Computed values

Crystal & Space group & Case & Functional & Theoretical band gap E$_g$ [eV] & experiment \\
\hline
GaMo$_4$S$_8$ & F$\bar{4}$3m & - & r²SCANh & 0.81 & - \\
tetragonal BaMoO$_4$ & - & structure from r2SCAN relaxation & LC-ωPBE & 11.17 & optical gap 4.5 eV (scheelite, powder, ball-milled 5 h at 500 rpm, crystallite size 24 nm, UV-Vis absorption) \\
K$_2$WO$_4$ & C2/m & - & r²SCAN0 & 7.33 & - \\
Cs$_2$Ag$_2$TiS$_4$ & P4$_2$/mcm & - & PBE+D3 & 1.52 & optical gap 2.44 eV (at an unstated temperature, from optical measurements) \\